DFT (r2SCAN) gives Zr3TaC4 (#221) a volume per atom of 12.5 Å³ per atom.
r²SCAN+rVV10 predicts that Hf2SnC MAX phase (#194) has a volume per atom of 17.1 Å³ per atom.
DFT (r2SCAN) predicts that Hf4Pd (#139) has a volume per atom of 20.7 Å³ per atom.
DFT (r2SCAN) predicts that ZrTi2Ni (#63) has a volume per atom of 16.9 Å³ per atom.
DFT (r2SCAN) gives Hf6CN5 (C2/m) a volume per atom of 11.8 Å³ per atom.
r²SCAN+rVV10 predicts that alpha-CsSO2F has a volume per atom of 20.1 Å³ per atom.
DFT (r2SCAN) gives Y2Hf2N3 (C2/m) a volume per atom of 15.1 Å³ per atom.
DFT (r2SCAN) predicts that Ba2TiS4 (Pnma) has a volume per atom of 27.9 Å³ per atom. In experiments on Ba2TiS4 (Pnma), the volume is 27.27 Å³/atom (diffraction).